First-principles data

## CaHF (#216)
PBE results
volume: 13.6 Å3/atom

## ordered ZnS0.75Se0.25 (#156), biaxially strained by -1% in the (0001) plane
PET-OMat-S (machine-learned potential) results
volume: 20.7 Å3/atom

## PdFe3N (#221)
PBE results
volume: 11.6 Å3/atom

## Zn3MgCa2O6 (#146), biaxially strained by -1% in the (0001) plane
SevenNet-0 (machine-learned potential) results
volume: 13.9 Å3/atom

## TaScO4 (#115)
AM05 results
volume: 10.4 Å3/atom

## InCu2ScO4 (#12), biaxially strained by +3% in the (010) plane
MACE-MPA-0 (machine-learned potential) results
volume: 14.3 Å3/atom

## SnPbSr2O6 (#123), at p = 5 GPa
PBEsol results
volume: 13.8 Å3/atom

## Ga2Li2Se3S (#8)
PET-MAD-S 1.6 (machine-learned potential) results
volume: 22.4 Å3/atom

## SnZnO3 (#155), biaxially strained by +2% in the (0001) plane
PBEsol results
volume: 11.7 Å3/atom

## ordered CdS0.5Se0.5 (#156)
PBEsol results
volume: 26.5 Å3/atom

## PtHfSi (#216)
rVV10 results
volume: 19.4 Å3/atom
experiment: PtHfSi (Pnma): volume = 15.91 Å³/atom (diffraction)

## Ga3SbAs2 (#156)
PET-OMat-S (machine-learned potential) results
volume: 25.9 Å3/atom

## BiYSbO4Br (#139), biaxially strained by +0.75% in the (001) plane
PET-OMat-S (machine-learned potential) results
volume: 17.4 Å3/atom

## ZnCd2S3 (#119), uniaxial strain ε = +2% along [100]
r2SCAN results
volume: 23.5 Å3/atom

## SnHgAu2 (#187), at p = 0.5 GPa
LDA results
volume: 21.6 Å3/atom

## Ti6HfN7 (#12)
SevenNet-0 (machine-learned potential) results
volume: 9.9 Å3/atom

## Al3Ni3Zr2Y (#8)
PET-OMat-S (machine-learned potential) results
volume: 16.7 Å3/atom

## loellingite FeAs2
PET-MAD-S 1.6 (machine-learned potential) results
volume: 15.0 Å3/atom
experiment: volume = 15.19 Å³/atom (diffraction)

## AlInPAs (#156)
PBEsol results
volume: 24.1 Å3/atom

## PtSeTe (#156), uniaxial strain ε = +2.4% along [11-20]
MACE-MPA-0 (machine-learned potential) results
remark: doubtful: it relaxed to a cell whose proportions differ from the given one's by over 8%
volume: 24.0 Å3/atom

## Sr2FeI6 (Fm-3m), at 2 GPa
PET-OMat-S (machine-learned potential) results
volume: 33.3 Å3/atom

## cubic K3Sb (Fm-3m), at 1 GPa
PBEsol results
volume: 34.5 Å3/atom
experiment: K3Sb (Fm-3m) at ambient pressure: volume = 38.29 Å³/atom (diffraction)

## Hf5SiN8 (F-43m)
r2SCAN results
volume: 12.3 Å3/atom

## HfSSe (#156)
LDA results
volume: 21.9 Å3/atom